Calculations on Cd3Zn4Se7 in R3 with DD-PBE0 yield a computed bandgap of 1.88 eV.
With HSE06 hybrid DFT, we obtain for Ca2IrO3 in Immm, no. 71 a computed bandgap of 0.00 eV.
With TASK, we obtain for tetragonal BiBrO a computed bandgap of 3.36 eV. In the lab, BiBrO (P4/nmm) shows a band gap of 2.7 eV.
With HSE06 hybrid DFT, we obtain for CuIr2Zn in C2/m, no. 12 a computed bandgap of 0.00 eV.
Calculations on Ge2O5Zn3 in Cm, no. 8 with r2SCAN0 yield a computed bandgap of 4.25 eV.
Calculations on Ag2CaIn in Fm-3m, no. 225 with LDA (VWN) yield a computed bandgap of 0.00 eV.
Calculations on CHfN3V3 in Amm2, no. 38 with TM yield a computed bandgap of 0.00 eV.
Calculations on Mo3IrAgAl3 in P3m1 with r2SCAN+rVV10 yield a computed bandgap of 0.00 eV.
Calculations on MgCdSTe in R3m with evGW0@PBEsol yield a computed bandgap of 1.75 eV.
With HSE06 hybrid DFT, we obtain for HfTeCl2 in R3m a computed bandgap of 2.18 eV.
With HSE06 hybrid DFT, we obtain for CuP3Si2 in Imm2, no. 44 a computed bandgap of 0.29 eV.
With RS-DDH, we obtain for Be2ZnCdSe4 in I-4 a computed bandgap of 3.31 eV.
Calculations on C2SSbZr4 in P-6m2, no. 187 with HSE06 hybrid DFT yield a computed bandgap of 0.00 eV.
Calculations on Mg4ZrAg in P4/mmm with HSE06 hybrid DFT yield a computed bandgap of 0.00 eV.
With HSE06 hybrid DFT, we obtain for Hf2SnO6 in P-31m a computed bandgap of 4.26 eV.
With mBEEF, we obtain for Nb2Os3Sn2 in R3m, no. 160 a computed bandgap of 0.27 eV.
Calculations on IrLaNi in Imma, no. 74 with HSEsol yield a computed bandgap of 0.00 eV.
Calculations on Ag4Nb in I4/m, no. 87 with HISS yield a computed bandgap of 0.00 eV.
Calculations on GaIr2Sc in Fm-3m, no. 225 (-1% biaxial strain parallel to (110)) with r2SCAN meta-GGA yield a computed bandgap of 0.00 eV.
With r2SCAN meta-GGA, we obtain for O5Ta2 in C2/m, no. 12 (remark: doubtful: a label or description may not fit the structure that was computed) a computed bandgap of 3.69 eV. Experiment gives O5Ta2 (Amm2) a band gap of 4.0 eV (powder, diffuse reflectance).
With HISS, we obtain for C3Ca2 in C2/m, no. 12 a computed bandgap of 2.09 eV.
Calculations on O7Sc2Ti2 in C2/m, no. 12 with evGW0@PBEsol yield a computed bandgap of 6.51 eV.
With DD-PBE0, we obtain for CsKRb2S2 in P-4m2, no. 115 a computed bandgap of 4.11 eV.
With HSEsol, we obtain for AlF6Sr in Fm-3m, no. 225 (fixed CaAlF6 cell) a computed bandgap of 0.00 eV.
With DFT-LDA, we obtain for Ga4InP4Sb in R3m, no. 160 (strained +4.5% in shear between [11-20] and [1-100]) a computed bandgap of 0.00 eV.
With r2SCAN meta-GGA, we obtain for CdO3Pb in R-3, no. 148 (fixed CdSnO3 cell) a computed bandgap of 0.56 eV.
Calculations on ordered Sn0.5Ge0.5 in P-6m2, no. 187 (uniaxial [0001] strain of +1.5%, laterally clamped) with optB86b-vdW yield a computed bandgap of 0.00 eV.
With DFT (PBEsol), we obtain for Mg6O7Zn in I4/mmm, no. 139 a computed bandgap of 2.80 eV.
With r2SCAN50, we obtain for Mg2NbO6Y in R3, no. 146 (fixed Mg2ScNbO6 cell) a computed bandgap of 8.87 eV.
With r2SCAN meta-GGA, we obtain for Pt3S3SeTe2 in P3m1, no. 156 ((0001)-plane biaxial strain: +2.4%, cell clamped out of plane) a computed bandgap of 0.00 eV.
With TPSS, we obtain for ordered Ga0.2In0.8N in I4/m, no. 87 a computed bandgap of 0.18 eV. In the lab, Ga0.2In0.8N (alloy, P63mc) shows a band gap of 0.98 eV (film, 10 K, photoluminescence).
With HSE06 hybrid DFT, we obtain for BaBeGeO4 in Cm, no. 8 (fixed BaBeSiO4 cell) a computed bandgap of 5.98 eV.